First-principles data

| Compound | Space group | Case | Theory | Remark | Result | experiment |
|---|---|---|---|---|---|---|
| Sc3N | R-3c | -1.5% biaxial strain in the (10-10) plane | r²SCAN | - | unit cell dimension c 15.48 Å; mass density 3.456 g/cc; average nearest-neighbor distance 2.230 Å; shortest N–neighbor distance in the first coordination shell 2.221 Å; largest N–ligand distance in the first coordination shell 2.256 Å; relative change in the (10-10) interplanar spacing 1.134 % | - |
| Au$_4$B (gold boride) | R-3m, #166 | - | r²SCAN | doubtful | unit cell dimension c 15.35 Å | - |
| Ba2Au3In4Ga | P-4m2 | -1% biaxial strain in the (100) plane | r²SCAN | - | unit cell dimension c 11.04 Å; mass density 8.876 g/cc; average nearest-neighbor distance 2.926 Å; shortest In–neighbor distance in the first coordination shell 2.725 Å; largest In–ligand distance in the first coordination shell 2.825 Å; relative change in the (100) interplanar spacing 0.949 % | - |
| rutile TaO2 | P42/mnm | +1.5% uniaxial strain along [100] | r²SCAN | - | unit cell dimension c 2.847 Å; mass density 9.996 g/cc; average nearest-neighbor distance 2.006 Å; shortest O–neighbor distance in the first coordination shell 2.006 Å; largest O–ligand distance in the first coordination shell 2.083 Å; average transverse strain -0.617 % | unstrained TaO2 (rutile, P42/mnm): a = 4.71, c = 3.06 Å; unstrained TaO2 (tetragonal, P42/mnm): density 10 g/cm³ (298 K) |
| RuIn$_3$ intermetallic | P4$_2$/mnm, #136 | uniaxially strained by -2.4% along [100] | HSE06 | - | unit cell dimension c 7.352 Å; mass density 8.360 g/cc; average nearest-neighbor distance 2.647 Å; shortest In–neighbor distance in the first coordination shell 2.607 Å; largest In–ligand distance in the first coordination shell 2.808 Å; average transverse strain 0.828 % | unstrained RuIn3 (P42/mnm): a = 6.995, c = 7.236 Å (powder X-ray diffraction) |
| Sc$_2$Co$_3$Si (scandium cobalt silicide) | P6$_3$/mmc, #194 | - | r²SCAN | doubtful: two programs disagree under PBEsol | unit cell dimension c 7.418 Å | a = 4.945, c = 7.91 Å (diffraction) |
| cobalt distannide | I4/mcm, #140 | uniaxially strained by +3% along [100] | r²SCAN | - | unit cell dimension c 5.395 Å; mass density 8.928 g/cc; average nearest-neighbor distance 2.706 Å; shortest Sn–neighbor distance in the first coordination shell 2.711 Å; largest Sn–ligand distance in the first coordination shell 3.456 Å; average transverse strain -0.586 % | unstrained CoSn2 (C16 (CuAl2 type), I4/mcm): a = 6.361, c = 5.452 Å (X-ray diffraction) |
| Pd$_4$Ni intermetallic | R-3m, #166 | without spin polarization | r²SCAN | doubtful: two programs disagree under PBEsol | unit cell dimension c 32.58 Å | - |
| La$_3$CuZrS$_7$ (lanthanum copper zirconium sulfide) | P6$_3$, #173 | -2.4% biaxial strain parallel to (10-10) | HSE06 | - | unit cell dimension c 6.510 Å; mass density 4.712 g/cc; average nearest-neighbor distance 2.457 Å; shortest Zr–neighbor distance in the first coordination shell 2.387 Å; largest Zr–ligand distance in the first coordination shell 2.431 Å; relative change in the (10-10) interplanar spacing 2.389 % | - |
| Ag$_4$In$_3$Sn$_3$ intermetallic | P3m1, #156 | - | r²SCAN | doubtful | unit cell dimension c 13.55 Å | - |
| C7H6N4S | P-1 | at 0.5 GPa | r2SCAN+D3(BJ) | doubtful: two programs disagree under rVV10 | unit cell dimension c 11.68 Å | - |
| YbPd$_3$B$_2$ (ytterbium palladium boride) | P6/mmm, #191 | - | r²SCAN | - | unit cell dimension c 3.230 Å; mass density 10.46 g/cc; average nearest-neighbor distance 2.390 Å | - |
| Sc5Cu4Al | P4/mmm | +4.5% uniaxial strain along [100] | r²SCAN | - | unit cell dimension c 16.35 Å; mass density 4.758 g/cc; average nearest-neighbor distance 2.819 Å; shortest Cu–neighbor distance in the first coordination shell 2.788 Å; largest Cu–ligand distance in the first coordination shell 2.845 Å; average transverse strain -1.621 % | - |
| ordered Ni$_3$Si$_{0.5}$Ge$_{0.5}$ | P4/mmm, #123 | uniaxially strained by -2% along [100] | r²SCAN | - | unit cell dimension c 7.051 Å; mass density 8.818 g/cc; average nearest-neighbor distance 2.434 Å; shortest Si–neighbor distance in the first coordination shell 2.423 Å; largest Si–ligand distance in the first coordination shell 2.463 Å; average transverse strain 0.733 % | - |
| VCoNiSi$_3$ (vanadium cobalt nickel silicide) | R3m, #160 | uniaxially strained by +1.5% along [1-100] | r²SCAN | - | unit cell dimension c 18.82 Å; mass density 5.361 g/cc; average nearest-neighbor distance 2.319 Å; shortest Si–neighbor distance in the first coordination shell 2.314 Å; largest Si–ligand distance in the first coordination shell 2.695 Å; average transverse strain -0.365 % | - |
| Au2CdGeS4 | I-42m | - | PBEsol | doubtful | unit cell dimension c 11.22 Å | - |